First-principles data

MoKOCl2F3 [P-1, #2]
functional: rev-vdW-DF2
enthalpy of formation: -2.20 eV per atom

magnesium aluminate spinel [Fd-3m, #227]
functional: r2SCAN meta-GGA
enthalpy of formation: -3.25 eV per atom
lab value: formation enthalpy = -552.8 kcal/mol (spinel, 298 K)

Zr4Zn [I4/mmm]
functional: r2SCAN meta-GGA
enthalpy of formation: -0.10 eV per atom

Al2MgSc [P4_2/mmc, #131]
functional: r2SCAN+rVV10
enthalpy of formation: -0.35 eV per atom

Pt3Zn2O8 [P4_332, #212]
functional: r2SCAN meta-GGA
enthalpy of formation: -0.87 eV per atom

Li2Zn2InGaP4 [P3m1]
functional: HSE06 hybrid DFT
enthalpy of formation: -0.49 eV per atom

Tl3ReO6 [P-1]
functional: r2SCAN meta-GGA
enthalpy of formation: -1.22 eV per atom

IrSc2Ba3O9 [P-3m1, #164]
functional: r2SCAN meta-GGA
enthalpy of formation: -2.82 eV per atom

PbCsP [P6_3mc, #186]
functional: r2SCAN+rVV10
enthalpy of formation: -0.40 eV per atom

ditungsten boride [P4_2/mnm, #136]
functional: r2SCAN meta-GGA
enthalpy of formation: 0.15 eV per atom
lab value: W2B (tetragonal, I4/mcm): formation enthalpy = -66.9 kJ/mol, or -0.231 eV/atom (298 K)

Al7Mg4YC8 [P3m1, #156]
functional: HSE06 hybrid DFT
enthalpy of formation: -0.14 eV per atom

copper tungsten sulfide [P-42c, #112]
functional: r2SCAN+rVV10
enthalpy of formation: -0.51 eV per atom

ZnCu2La2CaSb4 [I-42d, #122]
functional: r2SCAN meta-GGA
enthalpy of formation: -0.84 eV per atom

TaTlO3 [C2/m, #12]
functional: r2SCAN meta-GGA
enthalpy of formation: -2.47 eV per atom

silica [Cc, #9]
functional: r2SCAN meta-GGA
enthalpy of formation: -3.01 eV per atom
lab value: formation enthalpy = -907.4 kJ/mol (298.15 K, assessed thermochemical data)

Ru3Zr2SbAs [R3m, #160]
functional: revTPSS
enthalpy of formation: -0.58 eV per atom

TaCuCs2Se4 [Fddd, #70]
functional: r2SCAN meta-GGA
enthalpy of formation: -1.18 eV per atom

Po2Te3 [C2/m]
functional: r2SCAN+rVV10
enthalpy of formation: 0.02 eV per atom

Pb3BiNiNb3O13 [Cc]
functional: r2SCAN meta-GGA
enthalpy of formation: -2.12 eV per atom

InTaO3 [Fd-3m]
functional: r2SCANh
enthalpy of formation: -2.44 eV per atom

GeSi8C9 [I-4m2, #119]
functional: HSE06 hybrid DFT
enthalpy of formation: -0.20 eV per atom

BeZnS2 [I-42d, #122]
functional: r2SCAN meta-GGA
enthalpy of formation: -1.09 eV per atom

Au6Sc5LuSb8 [P1, #1]
functional: r2SCAN+rVV10
enthalpy of formation: -0.71 eV per atom

Li2NiAl4 [Cmcm]
functional: r2SCAN meta-GGA
enthalpy of formation: -0.25 eV per atom